Computed values

We ran PET-OMat-S (machine-learned potential) on Al2LaZn3 [P6/mmm] and found that its E_form is -0.29 eV per atom.
We ran MACE-MPA-0 (machine-learned potential) on Bi2Ag3K3 [R-3m] and found that its E_form is -0.28 eV per atom.
When Hf3ScO2S2 [P3m1] is calculated with BEEF-vdW, the E_form is -1.82 eV per atom.
We ran HSE on CuCo3NbTa [R3m] and found that its E_form is 0.35 eV per atom.
We ran HSE on SnTl2ZnAs4 [I-42m] and found that its E_form is -0.10 eV per atom.
We ran r²SCAN on tin disulfide (SnS2) [Fd-3m] and found that its E_form is -0.51 eV per atom. As measured, SnS2 (P-3m1) has a formation enthalpy of -153.6 kJ/mol, or -0.5307 eV/atom (298 K).
We ran r²SCAN on ZrHfCO [R3m] and found that its E_form is -1.94 eV per atom.
When AlGaInSb3 [Cmc21] is calculated with r²SCAN, the E_form is -0.23 eV per atom.
We ran RPA@r²SCAN on H3OBr [R3m] and found that its E_form is -0.79 eV per atom.
When ZnTi2Sb3 [P-4m2] is calculated with GGA-PBEsol, the E_form is -0.40 eV per atom.
We ran r²SCAN on Ti2Hf2CN [Cmmm] and found that its E_form is -1.08 eV per atom.
We ran r²SCAN+SOC on Cu2AgSr [R-3m] (remark: doubtful: it includes the strain energy of another functional's geometry) and found that its E_form is -0.06 eV per atom.
When Na2InGaS4 [I-4] is calculated with r²SCAN+D3(BJ), the E_form is -1.17 eV per atom.
When AgPt2Zr [P4/mmm] is calculated with HSE, the E_form is -0.85 eV per atom.
We ran HSE on Ba2BiInS5 [Cmc21] and found that its E_form is -1.40 eV per atom.
When BaTl2Te4 [Cccm] is calculated with PET-OMAD-S (machine-learned potential), the E_form is -0.54 eV per atom.
We ran TM on NbMoW10 [P-1] (remark: doubtful: it includes the strain energy of another functional's geometry) and found that its E_form is -0.02 eV per atom.
We ran MS-PBEl on NiIrZrSi2 [I-4m2] and found that its E_form is -0.84 eV per atom.
We ran GGA-PBEsol on ZrBa6Te3Se5 [Fmm2] and found that its E_form is -1.76 eV per atom.
When zirconium diantimonide (ZrSb2) [I4/mcm] is calculated with vdW-DF-C09, the E_form is -0.60 eV per atom.
When antimony trioxide (Sb2O3) [Pccn] is calculated with r²SCAN+D3(BJ) (remark: doubtful: it includes the strain energy of another functional's geometry), the E_form is -1.42 eV per atom. In experiments on Sb2O3 (Pccn), the formation enthalpy is -708.7 kJ/mol (298 K, assessed thermochemical value).
We ran SevenNet-l3i5 (machine-learned potential) on W2AlC2 [Immm] (remark: doubtful: it relaxed to a cell whose proportions differ from the given one's by over 8%) and found that its E_form is 0.13 eV per atom.
When GaB4P4Sb [Imm2] is calculated with PET-OMAD-S (machine-learned potential), the E_form is -0.13 eV per atom.
When LiRbTeF6 [P312] is calculated with PBEsol+D3, the E_form is -2.56 eV per atom.